Computed values

formula & symmetry & system & functional & result & measured \\
\hline
C12H6N2O2S2 & #14 & - & r2SCAN+D3(BJ) & calculated direct band gap 1.141 eV & - \\
Ca4Sb2S & I4/mmm & - & r2SCAN meta-GGA & calculated direct band gap 1.335 eV & - \\
Mg2Sn3Se2Te3 & #71 & +1.5% biaxial strain in the (001) plane, other dimensions held & HSE06 hybrid DFT & calculated direct band gap 0.835 eV; energy difference ΔE with respect to the unstrained lattice 4.399 meV/atom; mean in-plane normal stress in the tension-positive convention 1.647 GPa & - \\
chalcopyrite zinc silicon phosphide & - & +1.6% biaxial strain in the (001) plane & r2SCAN50 & calculated direct band gap 3.911 eV & unstrained ZnSiP2 (I-42d): smallest direct gap 3.03 eV (80 K, thermoreflection) \\
C4HN5 & #14 & +1.5% uniaxial strain along [100], other dimensions held & HSE06+D3(BJ) & calculated direct band gap 5.226 eV & - \\
Si3C4 & #12 & on the lattice of Ge3C4 & r2SCAN meta-GGA & calculated direct band gap 1.790 eV & - \\
BiTaLi6O8 & #42 & -2% uniaxial strain along [010] & SCAN+rVV10 & calculated direct band gap 2.742 eV & - \\
Pb2Mg2P3As & #5 & on the lattice of Mg2Sn2P3As & PBEsol+D3 & calculated direct band gap 0.419 eV & - \\
ZnHg2Cd3Se6 & #156 & - & HSE06 hybrid DFT & calculated direct band gap 0.735 eV & - \\
GeC2N2Se2 & P-1 & - & mBJ & calculated direct band gap 2.423 eV & - \\
ZnCdGeSe4 & #82 & -4.5% biaxial strain in the (001) plane, other dimensions held & HSE06 hybrid DFT & calculated direct band gap 1.992 eV; energy difference ΔE with respect to the unstrained lattice 37.75 meV/atom; mean in-plane normal stress in the tension-positive convention -5.766 GPa & - \\
silicon dioxide (SiO2) & #4 & +3% shear strain between [100] and [010] & DD-PBE0 & calculated direct band gap 10.30 eV & unstrained SiO2 (P42/mnm): optical gap 8.75 eV (single crystal, 290 K, optical absorption threshold) \\
Ge2STe & Amm2 & - & HSE06 hybrid DFT & calculated direct band gap 0.693 eV & - \\
AgKC2N2 & #166 & - & DD-RSH-CAM & calculated direct band gap 7.304 eV & - \\
M'-yttrium tantalate & #13 & +2.4% shear strain between [010] and [001] & DD-r2SCANH & calculated direct band gap 7.026 eV & unstrained YTaO4 (C2/c): band gap 5.0 eV (transmittance) \\
NS2 & #102 & - & HSE06+D3(BJ) & calculated direct band gap 2.320 eV & - \\